First-principles data

With HSE06, we obtain for OsSn (space group P213) a calculated band gap Eg of 0.59 eV.
With HSE06, we obtain for Fe9O10 (space group P-1) a calculated band gap Eg of 1.79 eV.
Calculations on monoclinic SnLaF7 (space group P2_1/c) with an optimally tuned hybrid with spin-orbit coupling yield a calculated band gap Eg of 10.90 eV.
With r2SCAN, we obtain for monoclinic NaP4N7 (space group C2/c) a calculated band gap Eg of 4.85 eV.
Calculations on HoTa7O19 (space group P-6c2) with an optimally tuned hybrid (remark: 4f levels left out) yield a calculated band gap Eg of 5.33 eV.
With HSE06, we obtain for pyrochlore dysprosium stannate (remark: 4f levels left out) a calculated band gap Eg of 4.60 eV.
Calculations on Al2GeSe (space group I-42d) with HSE06 yield a calculated band gap Eg of 1.81 eV.
With HSE06, we obtain for orthorhombic PdHo2O4 (space group Cmce) (remark: 4f levels left out) a calculated band gap Eg of 1.97 eV.
Experiment gives Zn(IO3)2 (P21) an optical gap of 3.9 eV (at room temperature, by optical absorption). With r2SCAN+U+rVV10, we obtain for Zn(IO3)2 (space group P21) a calculated band gap Eg of 3.58 eV.
Calculations on monoclinic Li2B2O8H4 (space group P2_1/c) with HSE06 yield a calculated band gap Eg of 6.09 eV.
With HSE06, we obtain for MgBeSi2As4 (space group I-4) a calculated band gap Eg of 1.79 eV.
With HSE06, we obtain for trigonal Mg5SrP4 (space group P-3m1) a calculated band gap Eg of 1.89 eV.
Calculations on tetragonal La2SrSe4 (space group I-42d) with G0W0 with spin-orbit coupling yield a calculated band gap Eg of 3.08 eV.
In the lab, CuYTe2 (low-temperature trigonal, P-3m1) shows a band gap of 0.6 eV (ceramic). Calculations on trigonal CuYTe2 (space group P3m1) with HSE06 yield a calculated band gap Eg of 1.19 eV.
Calculations on trigonal InBiTe (space group P3m1) with HSE06 with spin-orbit coupling yield a calculated band gap Eg of 0.00 eV.
With r2SCAN, we obtain for hexagonal Na2O2 (sodium peroxide) (space group P-62m) a calculated band gap Eg of 2.50 eV.
Calculations on orthorhombic CaLiAs (space group Pnma) with r2SCAN yield a calculated band gap Eg of 1.55 eV.
With r2SCAN, we obtain for monoclinic AlK2CsO3 (space group C2/m) a calculated band gap Eg of 3.61 eV.
With HSE06, we obtain for tetragonal MnMgTe2 (space group P-4m2) a calculated band gap Eg of 3.25 eV.
With revTPSS, we obtain for tetragonal Co3Fe2Mn (space group P4/mmm) a calculated band gap Eg of 0.00 eV.
Calculations on alacránite (As8S9) with HSE06+D3 yield a calculated band gap Eg of 2.36 eV.
With HSE06, we obtain for monoclinic CdHg2Te3 (space group Cc) a calculated band gap Eg of 0.48 eV.
Calculations on BaCo5As3 (space group Cmcm) with r2SCAN yield a calculated band gap Eg of 0.00 eV.
Calculations on CaMn4Al8 (space group I4/mmm) with r2SCAN yield a calculated band gap Eg of 0.00 eV.